{"compound": "Hf2ZrTiO8", "space_group": "P-42m", "system": "-3% biaxial strain in the (001) plane", "method": "PBE", "cell length a [Å]": 4.926, "lattice parameter c [Å]": 5.236, "mass per unit volume [g/cc]": 8.156, "mean nearest-neighbour distance [Å]": 1.976, "shortest O–X distance (X in the first shell) [Å]": 1.860, "largest O–ligand distance in the first coordination shell [Å]": 2.191}
{"compound": "MnCdCu₄Si₂Se₈", "space_group": "Pm", "method": "PBE", "net spin moment [μ_B/atom]": 0.31}
{"compound": "Sr₂ZrRuO₆", "space_group": "P4/mmm", "method": "PBE", "density of states N(E) averaged over approximately E_F ± 0.2 eV [states/eV per atom]": 0.465, "largest single-site spin moment (m_max) [μ_B]": 0.001}
{"compound": "BaPbZr₂O₆", "space_group": "P4/mmm", "method": "r2SCAN", "V/N [Å3/atom]": 14.6}
{"compound": "Ir₃Co₅", "space_group": "Fmm2", "method": "SevenNet-0 (machine-learned potential)", "remark": "without LO-TO splitting", "top zone-centre optical mode [1/cm]": 228}
{"compound": "NbWTaSi₆", "space_group": "I4mm", "method": "PBEsol", "density of states N(E) averaged over approximately E_F ± 0.2 eV [states/eV per atom]": 0.235}
{"compound": "LaZnSn", "space_group": "Ima2", "system": "+1.6% uniaxial strain parallel to [010]", "method": "PBEsol", "density of states N(E) averaged over approximately E_F ± 0.2 eV [states/eV per atom]": 0.569}
{"compound": "PbGe₄Se₃Te₂", "space_group": "R3m", "system": "(0001) in-plane biaxial strain of +2.4%", "method": "optB88-vdW", "CBM effective mass [m_0]": 0.24}
{"compound": "TiNbVN₃", "space_group": "Imm2", "method": "SevenNet-l3i5 (machine-learned potential)", "Voigt–Reuss–Hill shear modulus [GPa]": 102.9, "E_Hill [GPa]": 278.6, "Hill-averaged Poisson ratio": 0.354, "polycrystalline longitudinal sound velocity [km s⁻¹]": 8.312, "transverse sound velocity v_t of the polycrystalline aggregate [km s⁻¹]": 3.948, "Θ_D (elastic) [K]": 617.9}
{"compound": "TiPtNi₂Si₄", "space_group": "Pm", "system": "(001) in-plane biaxial strain of +0.8%", "method": "PBE", "density of states N(E) averaged over approximately E_F ± 0.2 eV [states/eV per atom]": 0.347, "energy relative to the unstrained structure [meV atom⁻¹]": 0.998, "mean in-plane stress σ_∥ (positive = tensile) [GPa]": 1.370}
{"compound": "GeSi₃", "space_group": "P3m1", "method": "PBEsol0", "calculated min. direct gap [eV]": 1.968}
{"compound": "HfPtS₂Se₂", "space_group": "P2/m", "method": "r²SCAN+rVV10", "lowest q = 0 optical phonon frequency ν_opt (minus sign if imaginary) [1/cm]": -74.42}
{"compound": "α-CsSnI₃", "method": "GLLB-SC", "calculated bandgap energy [eV]": 0.79}
{"compound": "B2 LuIr", "method": "r2SCAN", "V/N [Å3/atom]": 18.7, "lab value": "volume = 18.46 Å³/atom (diffraction)"}
{"compound": "HfTa₂NbO₈", "space_group": "Imm2", "system": "-3% strain along [010], no Poisson relaxation", "method": "r2SCAN", "density of states N(E) averaged over approximately E_F ± 0.4 eV [states/eV per atom]": 0.278, "energy relative to the unstrained structure [meV atom⁻¹]": 17.27, "longitudinal stress in uniaxial tension (+) or compression (−) [GPa]": -15.27}
{"compound": "ZrGeO₄", "space_group": "P4̄m2", "method": "revPBE", "remark": "doubtful", "directionally averaged hole effective mass (harmonic mean) [m_0]": 1.648}
{"compound": "MgCdTe₂", "space_group": "P4̄m2", "system": "-1.6% uniaxial strain parallel to [001]", "method": "PBE", "cell length a [Å]": 4.680, "lattice parameter c [Å]": 6.428, "mass per unit volume [g/cc]": 4.623, "mean nearest-neighbour distance [Å]": 2.826, "shortest Te–X distance (X in the first shell) [Å]": 2.814, "largest Te–ligand distance in the first coordination shell [Å]": 2.864}
{"compound": "Zr2SbSi3", "space_group": "C2/m", "method": "PET-OMat-S (machine-learned potential)", "enthalpy of formation [eV/atom]": -0.54}
{"compound": "TaNb₃C₂N₂", "space_group": "Cm", "method": "LDA", "V/N [Å3/atom]": 12.4}
{"compound": "Au₄InBi", "space_group": "R3", "method": "LDA", "V/N [Å3/atom]": 19.8}
{"compound": "SnC", "space_group": "P3m1", "method": "PET-OMat-S (machine-learned potential)", "remark": "without LO-TO splitting", "top zone-centre optical mode [1/cm]": 811}
{"compound": "demicheleite-(Cl) (BiSCl)", "system": "+1% (001) biaxial strain, out-of-plane dimension fixed", "method": "r2SCAN", "CBM effective mass [m_0]": 0.68}
{"compound": "TiNbS₄", "space_group": "Cmmm", "method": "PBEsol", "total density of states (TDOS) at E_F [states/eV per atom]": 0.485}
{"compound": "BiTeI", "system": "nanosheet, -1% equibiaxial in-plane strain", "method": "r2SCAN", "remark": "doubtful", "CBM depth below vacuum [eV]": 4.29}